Computed values

[r2SCAN] KCoN (P63/mmc): theoretical density = 2.39 g/cc, atomisation energy per atom = 3.39 eV per atom
[r2SCAN] Sr3SiO (Pnma): average volume per atom = 25.6 Å^3/atom [measured: volume = 25.54 Å³/atom (diffraction)]
[r²SCAN+U] Ba2NiPoO6 (Fm-3m): min(E_non-FM) − E_FM = -78.4 meV per magnetic atom
[r²SCAN+U] FeSbF6 (R-3, #148): computed min. direct gap = 2.08 eV
[r2SCAN] vanadium monoxide (Cmcm, #63): largest atom-resolved magnetic moment = 2.02 μB, magnetic polarization J = 0.00 T, min(E_non-FM) − E_FM = -529 meV per magnetic atom
[r2SCAN] Ca6CoP4 (P63mc): theoretical density = 2.76 g/cc, ΔE vs. competing phases = 122 meV atom⁻¹, atomisation energy per atom = 3.89 eV per atom, N(E_F) = 0.01 per eV per atom
[r2SCAN] LaAu2 (P-62m, #189): magnetic moment = 0.00 Bohr magnetons per atom
[r²SCAN+U] NaMnF5 (C2/m, #12): computed min. direct gap = 2.26 eV
[r²SCAN+rVV10] Tl2CuAuTe2 (Pmn21, #31): shear modulus = 16 GPa, elastic modulus (E) = 44 GPa
[PBE] NaScSi2O6 (C2/c): enthalpy of formation = -2.89 eV per atom
[r²SCAN+rVV10] K3GdF6 (P21/c): average volume per atom = 18.4 Å^3/atom
[PBE] Cs4MgBiP (R3m): theoretical density = 3.51 g/cc, atomisation energy per atom = 1.83 eV per atom
[r²SCAN+rVV10] Tl2BiSbO4 (C2): bulk modulus B = 28 GPa
[r²SCAN+U] CoCrO4 (Cmcm): largest atom-resolved magnetic moment = 2.58 μB, magnetic polarization J = 0.00 T, min(E_non-FM) − E_FM = -5 meV per magnetic atom
[r2SCAN] ThIrGe (Pnma, #62): magnetic moment = 0.00 Bohr magnetons per atom
[r2SCAN] CdGaBO4 (I-4, #82): magnetic moment = 0.00 Bohr magnetons per atom